{"formula": "Zn3O2S", "sg": "Imm2", "case": "at 6 GPa", "xc": "DFT-LDA", "volume [Å³ per atom]": 12.9}
{"formula": "LaRu4Sb12", "sg": "Im-3", "xc": "DFT (PBE)", "energy of formation [eV per atom]": -0.35}
{"formula": "nevskite (BiSe)", "sg": "P-3m1, #164", "case": "(0001) plane strained biaxially by +0.5%", "xc": "PBE+D3(BJ)", "volume [Å³ per atom]": 29.1, "expt.": "unstrained BiSe (Fm-3m): volume = 26.87 Å³/atom (diffraction)"}
{"formula": "HgSbO2", "sg": "R-3m", "xc": "DFT (PBEsol)", "remark": "doubtful: it relaxed to a cell whose proportions differ from the given one's by over 8%", "volume [Å³ per atom]": 19.3}
{"formula": "NaCrSe2", "sg": "R-3m, #166", "xc": "DFT (PBEsol)", "lowest optical phonon at the zone centre (negative if imaginary) [cm⁻¹]": 125.5}
{"formula": "SrGeCrNbO6", "sg": "F-43m", "case": "on the lattice of SrSnCrNbO6", "xc": "DFT (PBE)", "mean distance to the nearest neighbour [Å]": 2.146, "mean distance from the Ge site to its 12 nearest neighbours [Å]": 2.808}
{"formula": "Pt3Zn3Sn2", "sg": "Pm", "xc": "SevenNet-0 (machine-learned potential)", "shear modulus (Hill average) [GPa]": 18.10, "Young's modulus (Hill average) [GPa]": 50.38}
{"formula": "HfSi3C4", "sg": "P3m1, #156", "xc": "DFT (PBEsol)", "volume [Å³ per atom]": 11.6}
{"formula": "olivine LiNiPO4", "xc": "PBE+U", "theoretical gap between filled and empty bands at the mesh's k-points, which can be wider than the band gap (0 if under 0.1 eV) [eV]": 4.49}
{"formula": "Ag3Bi2", "sg": "P-3m1, #164", "xc": "DFT (PBE)", "density [g/cm³]": 9.863, "lattice constant c [Å]": 6.339}
{"formula": "CdCl2-type CoCl2", "sg": "R-3m", "case": "+0.8% uniaxial strain along [11-20]", "xc": "vdW-DF-cx", "remark": "without LO-TO splitting", "top optical phonon [cm⁻¹]": 277}
{"formula": "beta-MoGe2", "sg": "I4/mmm", "case": "-0.5% biaxial strain in the (001) plane", "xc": "PET-MAD-S 1.6 (machine-learned potential)", "volume [Å³ per atom]": 14.9, "expt.": "unstrained MoGe2 (Pnma): volume = 15.65 Å³/atom (diffraction)"}
{"formula": "TiNbCSi", "sg": "R3m, #160", "xc": "DFT (PBE)", "volume [Å³ per atom]": 13.7}
{"formula": "ZrO2", "sg": "Pca2_1, #29", "case": "(001) plane strained biaxially by -1%", "xc": "DFT (PBE)", "hole mass (harmonic mean over directions) [m_e]": 1.918, "energy relative to the unstrained cell [meV/atom]": 2.888, "mean in-plane stress, positive in tension [GPa]": -4.062}
{"formula": "CuZnO2", "sg": "P-4m2, #115", "xc": "DFT (PBE)", "energy of formation [eV per atom]": -0.88}
{"formula": "Hf2Ti4C3N3", "sg": "Cm, #8", "xc": "MACE-MPA-0 (machine-learned potential)", "volume [Å³ per atom]": 10.6}
{"formula": "MnPtTe2", "sg": "Pmma", "case": "+2% uniaxial strain along [100], other dimensions held", "xc": "DFT (PBEsol)", "mean distance to the nearest neighbour [Å]": 2.765, "shortest distance from Mn to its first shell of neighbours [Å]": 2.752, "longest distance from Mn to its first shell of neighbours [Å]": 2.813}
{"formula": "ordered Cd0.2Zn0.8S", "sg": "R3m, #160", "case": "same cell size and shape as CdZn4Se5", "xc": "DFT (PBEsol)", "hole mass (harmonic mean over directions) [m_e]": 0.403}
{"formula": "CrMoN2", "sg": "R-3m, #166", "xc": "MACE-MPA-0 (machine-learned potential)", "remark": "not the ground state", "bulk modulus [GPa]": 220}
{"formula": "alpha-MoCl3", "case": "(001) plane strained biaxially by -2.4%", "xc": "HSE06@PBE", "theoretical band gap [eV]": 2.64}
{"formula": "ZnAg3", "sg": "Cmmm", "xc": "PET-MAD-S 1.6 (machine-learned potential)", "bulk modulus [GPa]": 85}
{"formula": "RhCo3", "sg": "P2_1/m, #11", "xc": "SevenNet-l3i5 (machine-learned potential)", "shear modulus (Hill average) [GPa]": 65.05, "Young's modulus (Hill average) [GPa]": 177.5}
{"formula": "SnZrNb2S8", "sg": "P3m1, #156", "case": "+1.6% biaxial strain parallel to (0001), zero out-of-plane strain", "xc": "GFN1-xTB (tight binding)", "remark": "doubtful: it relaxed to a cell whose proportions differ from the given one's by over 8%", "density of states within about 0.4 eV of the Fermi level [states/eV per atom]": 0.754, "energy relative to the unstrained cell [meV/atom]": 4.030, "mean in-plane stress, positive in tension [GPa]": 1.894}
{"formula": "BiSbS2", "sg": "P3m1, #156", "xc": "PBE+D3(BJ)", "lattice constant a [Å]": 4.050, "lattice constant c [Å]": 21.69, "density [g/cm³]": 6.385, "mean distance to the nearest neighbour [Å]": 2.784, "shortest distance from S to its first shell of neighbours [Å]": 2.714, "longest distance from S to its first shell of neighbours [Å]": 2.982}